First-principles data

At the HSE12s level, SrCd2Bi2 (space group P-3m1) shows a cell volume per atom of 33 Å³ per atom.
At the DFT (PBEsol) level, TaNbCu3Al3 (space group P4mm) shows a cell volume per atom of 14 Å³ per atom.
According to DFT (PBEsol), Cd6Ga2N (space group Fm-3m) has a cell volume per atom of 19 Å³ per atom.
At the DFT (PBEsol) level, HfPt2Si2 (space group I4/mmm) shows a cell volume per atom of 16 Å³ per atom.
According to PET-OMAD-S (machine-learned potential), GaBP2 (space group P3m1) (under biaxial strain of +2.4% in the (10-10) plane) has a cell volume per atom of 16 Å³ per atom.
At the HISS level, ScIn3GaN5 (space group R3m) (under biaxial strain of -1.5% in the (0001) plane) shows a cell volume per atom of 14 Å³ per atom.
At the hybrid DFT (HSE06) level, CaAu2AgZn2 (space group P-3m1) (under biaxial strain of -2% in the (0001) plane) shows a cell volume per atom of 19 Å³ per atom.
According to HSEsol, MgCd5 (space group P-62m) has a cell volume per atom of 21 Å³ per atom.
According to rev-vdW-DF2, In2S2Se (space group Immm) has a cell volume per atom of 25 Å³ per atom.
According to DFT (r2SCAN), BeHg3SeTe3 (space group R3m) has a cell volume per atom of 31 Å³ per atom.
According to PET-OMat-S (machine-learned potential), IrAgCu2 (space group P2/m) has a cell volume per atom of 14 Å³ per atom.
At the DFT (PBEsol) level, Cu4Si2S4TeSe (space group Cm) shows a cell volume per atom of 19 Å³ per atom.
At the DFT (PBEsol) level, Ir4Ni (space group Immm) shows a cell volume per atom of 13 Å³ per atom.
According to PET-OMAD-S (machine-learned potential), Nb2WAlC2 (space group P63mc) has a cell volume per atom of 13 Å³ per atom.
According to DFT-LDA, BCl (space group P42/nmc) has a cell volume per atom of 19 Å³ per atom. As measured, BCl (P42/nmc) has a volume of 22.29 Å³/atom (diffraction).
According to SCAN+rVV10, Au3AsSe4 (space group P-43m) has a cell volume per atom of 25 Å³ per atom.
According to DFT (PBEsol), BaSrCrTaO6 (space group F-43m) (under 8 GPa) (remark: not the ground state) has a cell volume per atom of 12 Å³ per atom.
According to hybrid DFT (HSE06), Ge2Pb7C (space group R3m) has a cell volume per atom of 33 Å³ per atom.
According to hybrid DFT (HSE06), K3P (space group P63/mmc) has a cell volume per atom of 35 Å³ per atom.
According to HSE06+D3(BJ), AsPO2F6 (space group P-1) (under 2 GPa) has a cell volume per atom of 12 Å³ per atom.
According to hybrid DFT (HSE06), Cu2CdTiS4 (space group I-42m) has a cell volume per atom of 20 Å³ per atom.
At the PET-OMat-S (machine-learned potential) level, WFe2ScN (space group P4/mmm) shows a cell volume per atom of 13 Å³ per atom.
According to MACE-MPA-0 (machine-learned potential), SnPbS2 (space group R-3m) has a cell volume per atom of 26 Å³ per atom.
At the BEEF-vdW level, LaInGaAl2 (space group Cmcm) shows a cell volume per atom of 23 Å³ per atom.